First-principles data

GdCoSi3 [Fmm2]
functional: PET-OMat-S (machine-learned potential)
volume per atom: 15.9 Å³ per atom

HfIr8 [No. 139]
functional: SevenNet-l3i5 (machine-learned potential)
volume per atom: 15.0 Å³ per atom

platinum(IV) selenide [No. 205]
functional: r2SCAN
volume per atom: 19.7 Å³ per atom
measured: PtSe2 (P-3m1): volume 20.18 Å³/atom (diffraction)

Au3Sn2Sb2 [No. 12]
functional: SevenNet-0 (machine-learned potential)
volume per atom: 25.3 Å³ per atom

Hf2Zr4FeSn2 [No. 38]
functional: PBEsol
volume per atom: 20.5 Å³ per atom

Mo2W6Cr [No. 71]
functional: r2SCAN
volume per atom: 15.4 Å³ per atom

MgSc2Si2 [No. 127]
functional: WC
volume per atom: 18.3 Å³ per atom

SrAlP2O8 [C2/m]
functional: r2SCAN
volume per atom: 12.3 Å³ per atom

Sc4AgZn5 [P4/mmm]
functional: r2SCAN
volume per atom: 17.8 Å³ per atom

Ta2Pd4Au3 [C2/m]
functional: r2SCAN
volume per atom: 16.0 Å³ per atom

KZnSb [No. 187]
functional: HSE06
volume per atom: 32.2 Å³ per atom
measured: KZnSb (P63/mmc): volume 31.24 Å³/atom (diffraction)

Ba2Ir2AlIn7 [No. 10]
functional: HISS
volume per atom: 24.5 Å³ per atom

La3Ti2N6 [I4/mmm]
functional: PBEsol
volume per atom: 14.2 Å³ per atom

MnP-type ZrTe [Pnma]
functional: HSE06
volume per atom: 24.2 Å³ per atom
measured: volume 24.20 Å³/atom (293 K, diffraction)

ordered InP0.8Sb0.2 [No. 82]
functional: GFN1-xTB (tight binding)
volume per atom: 27.8 Å³ per atom

M'-lutetium orthotantalate
functional: r2SCAN
volume per atom: 12.0 Å³ per atom
measured: volume 11.92 Å³/atom (diffraction)

LiAg4Zn4 [No. 139]
functional: HSE06
volume per atom: 15.9 Å³ per atom

Mg2Sc3Zr [No. 123]
functional: HSE06
volume per atom: 23.7 Å³ per atom

Hf2VS4Te2 [No. 12]
functional: rVV10
volume per atom: 25.4 Å³ per atom

Zr2VN2 [No. 12]
functional: r2SCAN
volume per atom: 12.9 Å³ per atom

Ta3TiC3Si [Cm]
functional: r2SCAN
volume per atom: 13.6 Å³ per atom

PtAl2In2Ga [P-4m2]
functional: MACE-MPA-0 (machine-learned potential)
volume per atom: 20.9 Å³ per atom

HfPt5Pb2 [I4/mmm]
functional: PBEsol
volume per atom: 18.0 Å³ per atom

YTi3O6 [No. 146]
functional: PBEsol
volume per atom: 11.0 Å³ per atom